Within PBE, an α-quartz SiO2(0001) slab (10.9 Å thin film) (remark: doubtful: it includes the strain energy of another functional's geometry) is found to have a surface energy per unit area of 2.22 J/m2. In experiments on SiO2 (quartz, P3121), the mean surface energy is 0.78 J/m² (powder). Within PBEsol, a Co1 Pd1(100) slab (Pmmn, #59) (4.0 Å thin film) is found to have a work function of 4.66 eV. Within PBE+D3(BJ), a sheet of Sb2Te3 (R-3m) (1 layer) is found to have a CBM depth below vacuum of 4.14 eV. an ordered InP0.8As0.2(100) slab (Imm2, #44) (4.2 Å thin film) was studied in RPBE, where its E_vac − E_VBM equals 5.14 eV. A neutral platinum vacancy in Hf1 Pt1 Si1 (Pnma, #62) (24 atoms per supercell) was studied in r2SCAN, where its average outward relaxation of the first-neighbor shell around the defect equals -0.043 Å and its maximum host-atom displacement Δr_max equals 0.122 Å. Within PBE, In2 N1 P1 (P-4m2, #115) is found to have a Debye temperature (elastic) of 309.4 K. Within revPBE+SOC, a (001) film of ZrNi (about 8 Å thick) is found to have an electronic density of states near the Fermi level (within about 0.2 eV) of 0.946 states/eV per atom. ordered Al0.5Ga0.5Sb (P-4m2, #115) was studied in PET-OMat-S (machine-learned potential), where its bulk modulus B0 equals 48 GPa. A 2D sheet of S2 W1 (P6_3/mmc, #194) (2-layer slab) was studied in HSE06@PBE, where its CBM depth below vacuum equals 3.60 eV. In the lab, S2 W1 (R3m) shows an electron affinity of 3.62 eV (film, 1 layer, inverse photoemission with UPS). ordered Hf0.5Zr0.5S2 (C2/m, #12) was studied in PBE+D3(BJ), where its mean spacing of neighbouring layers equals 5.735 Å. Within PBEsol, a Fe1 Mn1 Ni1 Pd1(110) slab (P4mm, #99) (7.6 Å thin film) is found to have an electronic density of states near the Fermi level (within about 0.2 eV) of 0.764 states/eV per atom, an electron spin polarization in an energy window around EF of -46.80 % and a largest on-site spin moment of 3.854 Bohr magnetons. Within PBEsol+D3(BJ), a neutral Ga-on-Al antisite (site 1 of 4) in Ga4Al4P7As (P3m1) (48-atom cell, from the pure elements) (remark: doubtful: it includes the strain energy of another functional's geometry) is found to have a defect formation enthalpy ΔHf of 0.32 eV. Silicon incorporated on the indium sublattice (site 2 of 2) in ordered In0.5Ga0.5BPSb (P3m1, #156) (dopant: Si, 25%) was studied in PBE (remark: doubtful), where its total spin moment per cell equals 0.033 Bohr magnetons and its largest on-site spin moment equals 0.004 Bohr magnetons. Within PBEsol, ordered Mg0.2Hg0.2Zn0.6S (R3m, #160) is found to have an electron band mass of 0.15 m₀. Within PBEsol, a neutral iron vacancy in Fe1 Mn1 Ni1 (P3m1, #156) (27 atoms per supercell) (remark: doubtful) is found to have a total spin moment per cell of 0.629 Bohr magnetons. Tin incorporated on the aluminum sublattice in wurtzite AlP (dopant: Sn, 25%) was studied in LDA, where its computed maximum gap around the Fermi energy equals 0.798 eV and its computed E_gap (HOMO-LUMO) equals 0.000 eV. Experiment gives undoped AlP (sphalerite, F-43m) a band gap of 2.5 eV (298 K). A 2D sheet of C (R-3m, #166) (2-layer slab) was studied in LDA, where its cleaving energy equals 0.20 J/m2. Within PBE, ordered Hf0.5Zr0.5C (R-3m, #166) is found to have an electronic density of states near the Fermi level (within about 0.4 eV) of 0.158 states/eV per atom. Within HSE06@PBE, an ordered Mg0.5Zn0.5O(001) slab (I4_1/amd, #141) (6.5 Å thin film) is found to have a CBM depth below vacuum of 3.06 eV. Within PBEsol, a (110) thin film of ordered Ta0.25Nb0.75 (thickness ~12 Å, W replacing the outermost Nb atoms) is found to have a computed energy gap of 0.00 eV. Within vdW-DF-cx, an ordered Hf0.5Ti0.5O2(010) slab (Pc, #7) (5.0 Å thin film) (remark: doubtful: it includes the strain energy of another functional's geometry) is found to have a surface energy per unit area of 1.11 J/m2. Mo1 S1 Te1 (P3m1, #156) was studied in rVV10, where its a-axis length equals 3.401 Å and its cell length c equals 26.64 Å. Within PBE, a L1₁-ordered PtCu(10-10) slab (3.9 Å thin film) is found to have an electronic density of states near the Fermi level (within about 0.2 eV) of 0.844 states/eV per atom. a Ge1 Sn1 W1(100) slab (C2/m, #12) (8.6 Å thin film) was studied in r2SCAN (remark: doubtful: it includes the strain energy of another functional's geometry), where its surface energy per unit area equals 1.10 J/m2. Within PBEsol, Cd2 I1 P1 (P3m1, #156) is found to have an arithmetic mean of the Voigt and Reuss shear moduli of 7.80 GPa, an aggregate Young's modulus Y (VRH) of 21.42 GPa, a C11 of 66.51 GPa, a C12 of 36.84 GPa, a C13 of 9.90 GPa and a C33 of 34.55 GPa. Within PET-OMat-S (machine-learned potential), Ge2 Pd1 Pt1 (Pmn2_1, #31) is found to have a V/N of 16.8 A^3/atom. I3 Na1 O8 (P-4, #81) was studied in PBE, where its V/N equals 17.2 A^3/atom. Within PBEsol, ordered Cd0.5Zn0.5GeO3 (R3, #146) (remark: doubtful) is found to have a hole effective mass (harmonic mean over directions) of 2.508 m₀. Within PBE, In1 Mg1 (R-3m, #166) is found to have an electronic density of states near the Fermi level (within about 0.4 eV) of 0.393 states/eV per atom. a CsCl-type VMn(110) slab (8.0 Å thin film) was studied in PBEsol (remark: doubtful), where its electronic density of states near the Fermi level (within about 0.2 eV) equals 1.027 states/eV per atom. Sulfur incorporated on the nitrogen sublattice (next to 1 Nb and 5 Zr) in N4 Nb1 Zr3 (Cmmm, #65) (on 1 of 16 sublattice sites) was studied in r2SCAN, where its substitutional energy equals 2.30 eV. Zr3Ga2 (P4/mbm) was studied in LDA, where its electronic density of states near the Fermi level (within about 0.2 eV) equals 1.097 states/eV per atom.